Simulation summary

GW (G0W0 from PBE) run on CrMoO6 [Pm] finished: calculated band gap = 4.06 eV
r²SCAN run on Be4CdS3Se2(11-20) surface [R3m], 5.4 Å thin film finished: mean distance to the closest neighbouring atom = 2.115 Å, z_max − z_min of the slab's atomic positions = 4.515 Å, closest atom–atom distance = 2.010 Å
rev-vdW-DF2 run on Ge2SSe [Pmc21], sheet, 2 layers (remark: doubtful) finished: ionisation energy = 4.77 eV [measured: Ge2SSe (alloy, Pnma): ionisation energy = 5.6 eV (XPS)]
PBEsol run on In2AlGaO6 [Cm] finished: formation energy per atom = -1.96 eV/atom
LDA run on AgAuNi2(010) surface [C2/m], 8.3 Å thin film finished: electronic density of states near the Fermi level (within about 0.2 eV) = 1.295 states/eV per atom, spin polarisation near the Fermi level = -70.44 %, maximum spin magnetic moment on a single atom = 0.612 μ_B
r²SCAN run on AlAs2In2Sb(100) surface [Imm2], 6.4 Å thin film finished: mean distance to the closest neighbouring atom = 2.590 Å, z_max − z_min of the slab's atomic positions = 5.087 Å, closest atom–atom distance = 2.445 Å
r2SCAN+D3(BJ) run on NbS2Se2W [Cm], Sb-for-S substitution (next to 2 Nb and 1 W), 1 out of 12 (remark: doubtful: the average over energy may be far from the value at the Fermi level itself, and can even change the other way) finished: electronic density of states near the Fermi level (within about 0.4 eV) = 0.400 states/eV per atom
BLYP run on alpha-zirconium(11-20) surface, 9.6 Å thin film (remark: doubtful: it includes the strain energy of another functional's geometry) finished: surface energy γ = 1.27 J/m^2 [measured: Zr (α (hcp), P63/mmc): mean surface energy = 1.9 J/m²]
rev-vdW-DF2 run on orthorhombic germanium(II) selenide, nanosheet, 2 layers thick finished: ionisation energy = 4.70 eV [measured: GeSe (orthorhombic (GeS-type, Pnma)): ionisation energy = 5.47 eV (photoemission)]
r2SCAN+D3(BJ) run on gamma-GaSe [R3m] finished: hole effective mass (harmonic mean over directions) = 0.314 m_e [measured: GaSe (phase not stated): hole mass = 0.5 m_e (density-of-states, approximate value, p-type, Hall constant)]
LDA run on C5MoSi4 [P3m1] (remark: doubtful: the average over energy may be far from the value at the Fermi level itself, and can even change the other way) finished: electronic density of states near the Fermi level (within about 0.4 eV) = 0.218 states/eV per atom
LDA run on Ag2GaInTe4 [I-4], Cd-for-Ga substitution, 1 out of 4 finished: a-axis length = 6.308 Å, lattice parameter c = 12.35 Å, average of the 4 shortest interatomic distances from the doping site = 2.755 Å, lattice volume change on a per-atom basis = 0.699 %